DFT results

| Crystal | Symmetry | System | Theory | Remark | Result | expt. |
|---|---|---|---|---|---|---|
| Ge$_{5}$O$_{16}$Si$_{3}$ | P1 | - | DFT-PBEsol | - | formation enthalpy -2.09 eV per atom | - |
| AlAsGaSb | Cm | (010) surface, 5.3 Å slab | MS1 | - | near-Fermi-level density of states (DOS, window half-width ≈ 0.2 eV) 0.298 states/eV per atom | - |
| Au$_{4}$InMgSc$_{2}$ | R$\bar{3}$m | (11$\bar{2}$0) surface, 7.0 Å slab | AM05 | - | near-Fermi-level density of states (DOS, window half-width ≈ 0.2 eV) 0.566 states/eV per atom | - |
| NbNi$_{7}$ | P$\bar{6}$m2 | neutral niobium-on-nickel antisite defect (site 3 of 3), calculated in a cell of 24 atoms | DFT-r2SCAN | - | average nearest-neighbor outward relaxation at the defect site 0.049 Å; largest host-atom relaxation distance 0.204 Å | - |
| Li$_{2}$O$_{6}$TeTi | R3 | - | LC-ωPBE | - | calculated widest band gap in the vicinity of the Fermi level 9.507 eV; calculated electronic gap between occupied and empty levels 9.507 eV | Li2O6TeTi (Pnn2): band gap = 3.67 eV |
| Ba$_{4}$CuPt$_{7}$ | P2/m | far configuration | DFT-r2SCAN | - | minimum Cu–Cu separation 5.621 Å | - |
| Ag$_{3}$AuPd$_{20}$ | I4/mmm | - | DFT-r2SCAN | - | ρ 11.98 g cm⁻³; average nearest-neighbor distance 2.762 Å; cell parameter a 5.546 Å; cell length c 23.87 Å; mean interatomic distance between gold and its 12 nearest neighbouring atoms 2.823 Å; mean interatomic distance between silver and its 12 nearest neighbouring atoms 2.824 Å | - |
| Bi$_{3}$CN$_{2}$Sc$_{9}$ | P$\bar{3}$m1 | - | DFT-PBEsol | - | formation enthalpy -1.00 eV per atom | - |
| AlGaNP | Pmc2$_{1}$ | (110) surface, 12.1 Å slab | r2SCAN+D3(BJ)-ATM | - | conduction band minimum below the vacuum level 3.86 eV | - |
| RuSn$_{4}$Zn | I4/mcm | - | DFT-r2SCAN | - | cell parameter a 6.781 Å; cell length c 10.93 Å | - |
| GeSn | P$\bar{1}$ | neutral tin vacancy (site 2 of 3), supercell size: 24 atoms, chemical potential limit: Ge-rich | revTPSS | doubtful: it includes the strain energy of another functional's geometry | formation energy E$_{f}$ 1.89 eV | - |
| As$_{2}$Be | P2$_{1}$/c | (001) surface, 11.0 Å slab | optB86b-vdW | - | conduction band minimum below the vacuum level 4.91 eV | - |
| AuSbSn$_{4}$ | C2/c | (001) surface, 5.9 Å slab | PET-OMAD-S (machine-learned potential) | - | surface energy per unit area 0.28 J m⁻² | - |
| In$_{2}$STe$_{2}$ | Fdd2 | neutral sulfur interstitial, calculated in a cell of 30 atoms | OFR2 | - | calculated widest band gap in the vicinity of the Fermi level 1.298 eV; calculated electronic gap between occupied and empty levels 1.298 eV | - |
| hexagonal H$_{3}$O$_{3}$Tb | - | (0001) surface, 8.8 Å slab | DFT-PBEsol | - | maximum local spin moment 5.910 μ_B | - |
| Co$_{4}$Nb$_{3}$Si$_{4}$Ta | Pmm2 | - | DFT-PBEsol | - | ρ 8.388 g cm⁻³; average nearest-neighbor distance 2.539 Å; cell parameter a 3.524 Å; unit-cell edge length b 3.820 Å; cell length c 11.88 Å; mean interatomic distance between niobium and its 12 nearest neighbouring atoms 2.666 Å | - |
| IrMn$_{8}$Nb$_{3}$ | P3m1 | neutral manganese vacancy (site 2 of 4), pure-element reservoirs, 36-atom supercell | r2SCAN+rVV10 | doubtful | formation energy E$_{f}$ -1.13 eV | - |
| In$_{4}$RhSc$_{5}$ | P4/mmm | - | DFT-HSE06 | doubtful | magnetic moment 0.05 μ_B/atom | - |
| Co$_{8}$Ta$_{3}$W | P3m1 | hafnium incorporated on the tantalum sublattice (next to 12 Co, 1 Ta and 3 W), 1/9 substitution | MACE-MPA-0 (machine-learned potential) | - | substitutional energy -0.18 eV | - |
| In$_{2}$PtSc | Cmcm | (001) surface, 3.8 Å slab | DFT-PBEsol | - | work function φ 4.00 eV | - |
| SnHgS2 | P-3m1 | - | DFT-r2SCAN | - | reciprocal of the direction-averaged inverse hole effective mass 0.528 m₀ | - |
| Fe$_{11}$Ge$_{5}$ | Pm$\bar{3}$m | neutral germanium vacancy (site 1 of 3), supercell size: 32 atoms, chemical potential limit: Ge-rich | DFT-PBEsol | - | formation energy E$_{f}$ 1.09 eV | - |
| CsRbCd2P2 | P-3m1 | (11-20) surface, 4.4 Å film | DFT-r2SCAN | - | conduction band minimum below the vacuum level 0.94 eV | - |
| GeTaV | P$\bar{6}$2m | - | mBEEF | - | near-Fermi-level density of states (DOS, window half-width ≈ 0.4 eV) 0.381 states/eV per atom; spin polarisation in the vicinity of the Fermi level -25.94 %; maximum local spin moment 1.427 μ_B | - |
| Au$_{2}$In$_{2}$Sn | P$\bar{3}$m1 | (0001) surface, 12.8 Å slab | DFT-HSE06 | doubtful | work function φ 3.96 eV | - |
| C$_{2}$GeSi$_{13}$ | Cm | - | rSCAN | - | near-Fermi-level density of states (DOS, window half-width ≈ 0.4 eV) 0.082 states/eV per atom | - |
| AsGeMgSb | I2$_{1}$2$_{1}$2$_{1}$ | - | DFT-r2SCAN | - | average volume per atom 27.8 Å^3/atom | - |
| Se$_{3}$Te$_{3}$TiZr$_{2}$ | Cm | - | r2SCAN+D3(BJ)+SOC | - | near-Fermi-level density of states (DOS, window half-width ≈ 0.2 eV) 0.205 states/eV per atom | - |
| CaLa$_{4}$Mg$_{5}$ | P4/mmm | - | DFT-HSE06 | - | calculated band gap 0.00 eV | - |
| NiCuS4 | C2/c | sheet, 2 layers | DFT (LDA) | - | calculated band gap 0.00 eV | - |
| Ge$_{2}$MnZr | P4/nmm | - | DFT-PBEsol | - | lowest zone-center optical phonon frequency (negative if imaginary) 104.1 cm-1 | - |
| Au$_{2}$NiPdSn$_{6}$ | P2$_{1}$/c | (010) surface, 6.4 Å slab | DFT-HSE06 | - | near-Fermi-level density of states (DOS, window half-width ≈ 0.2 eV) 0.295 states/eV per atom | - |